Calculated properties

Formula & Symmetry & Case & Method & Remark & Result & experimental value \\
\hline
La$_2$Mn$_3$Ag$_9$ & No. 21 & - & PBE & - & highest spin moment of any atom 4.080 μ_B & - \\
Zn$_4$Ta$_2$O$_9$ & No. 165 & - & HSE06@PBE & - & calculated electronic band gap 5.0 eV & - \\
La$_3$In$_4$Ge & No. 140 & biaxially strained by +0.75% in the (110) plane & PBE+D3(BJ) & - & density of states within about 0.4 eV of the Fermi energy 0.575 states/eV per atom & - \\
rock-salt GaN & Fm-3m & at 10 GPa & PET-OMat-S (machine-learned potential) & - & B$_0$ 246 GPa & GaN (NaCl type, Fm-3m): bulk modulus 208 GPa (bulk material, high-pressure phase, high-pressure X-ray diffraction) \\
SnZnO$_2$ & No. 99 & - & PBE+D3(BJ) & - & E$_f$ -1.1 eV/atom & - \\
Sr$_3$NCl$_3$ & No. 221 & - & PET-OMat-S+D3(BJ) (machine-learned potential) & - & E$_f$ -2.0 eV/atom & - \\
Pr2VCrO6 & P4/mmm & - & TPSS & - & density of states within about 0.2 eV of the Fermi energy 0.632 states/eV per atom; spin polarization near the Fermi level 95.81 %; highest spin moment of any atom 2.612 μ_B & - \\
monoclinic Ag$_2$CO$_3$ & - & strained +3.6% in shear between [100] and [010] & PBE & - & strain-induced change in total energy 0.330 meV/atom; shear stress τ 0.211 GPa & - \\
cubic CoGe & - & - & PBEsol & - & VRH shear modulus G 88.28 GPa; Young's modulus (Voigt–Reuss–Hill average) 228.5 GPa; elastic stiffness constant C$_{11}$ 287.9 GPa; elastic stiffness constant C$_{12}$ 133.7 GPa; elastic stiffness constant C$_{44}$ 96.65 GPa & - \\
ZrSeTe & - & 2D sheet, fixed MoSeTe cell & PBE & - & ⟨d$_{NN}$⟩ 2.717 Å; thickness between the outermost atoms 4.207 Å; mean distance between the zirconium site and the 8 closest atoms 2.922 Å & - \\
ordered Ga$_{0.5}$In$_{1.5}$O$_3$ & No. 148 & - & r2SCAN & - & B$_0$ 146 GPa & - \\
AgInO$_3$ & No. 160 & - & PBEsol & doubtful & cell parameter along the c axis 17.20 Å & - \\
Lu$_4$Ag$_2$LiCuS$_8$ & No. 8 & biaxially strained by -2.25% in the (001) plane & PBEsol+D3(BJ) & doubtful & CBM effective mass 0.81 m_e & - \\
AsFeO$_3$ & No. 160 & strained +2.25% in shear between [1-100] and [0001] & PBE & - & ⟨d$_{NN}$⟩ 1.866 Å; shortest center-to-vertex distance in the O coordination polyhedron 1.848 Å; maximum first-shell bond length around oxygen 1.940 Å & - \\
ordered Hf$_{0.5}$Zr$_{0.5}$O$_2$ & No. 65 & strained +4.5% in shear between [100] and [010] & PBE & - & calculated minimum direct band gap 3.601 eV & - \\
1T-HfSe$_2$ & - & +1.6% uniaxial deformation along [11-20] & PBE+D3(BJ) & - & average volume per atom 24 A^3/atom & - \\
PtMgPb & Imma & - & LDA & - & average volume per atom 20 A^3/atom & - \\
CdSnO$_2$ & No. 99 & - & PBE+D3(BJ) & - & average volume per atom 17 A^3/atom & - \\
CaHfPt$_{10}$ & No. 191 & - & PBEsol & - & E$_f$ -0.4 eV/atom & - \\
InGa$_5$N$_6$ & No. 146 & - & PBE & - & CBM effective mass 0.12 m_e & - \\
Ag$_2$Ta$_4$O$_{11}$ & No. 167 & - & MACE-MPA-0 (machine-learned potential) & - & average volume per atom 12 A^3/atom & - \\
zinc-blende BP & F-43m & - & PW91 & - & calculated minimum direct band gap 3.434 eV & BP (F-43m): smallest direct gap 4.25 eV (film, photo- and electroreflectance) \\
β′-AgZn & Pm-3m & +1.5% uniaxial strain along [110] & MACE-MPA-0 (machine-learned potential) & - & average volume per atom 16 A^3/atom & unstrained AgZn (Pm-3m): volume 15.72 Å³/atom (diffraction) \\
CoTi2 & Fm-3m & - & WC & - & E$_f$ 0.0 eV/atom & - \\
ordered Mg$_{0.5}$Zn$_{0.5}$Cl$_2$ & No. 12 & biaxially strained by -0.8% in the (100) plane & PBEsol+D3 & - & CBM effective mass 0.41 m_e & - \\
Cu$_2$InScO$_4$ & No. 10 & - & LDA & - & CBM effective mass 0.67 m_e & - \\
ScPb$_2$TaO$_6$ & No. 38 & biaxially strained by +1.5% in the (100) plane & PBE & - & average volume per atom 15 A^3/atom & - \\
Ti$_2$CdSi & No. 74 & - & PBEsol & - & average volume per atom 16 A^3/atom & - \\
Sr2HfTiO6 & P4/mmm & - & PBEsol & - & E$_f$ -3.4 eV/atom & - \\
TiSeTe & - & 2D sheet, fixed MoSeTe cell & PBE & - & work function Φ 5.0 eV & - \\
Ag$_2$Cu$_3$NiSn$_2$ & No. 6 & biaxially strained by -1.5% in the (100) plane & PBE & - & density of states within about 0.2 eV of the Fermi energy 0.365 states/eV per atom; mean biaxial stress (tension positive) -1.542 GPa & - \\
LiMnAsO4 & I-4 & +1.6% uniaxial strain along [001] & PBE & - & average volume per atom 14 A^3/atom & - \\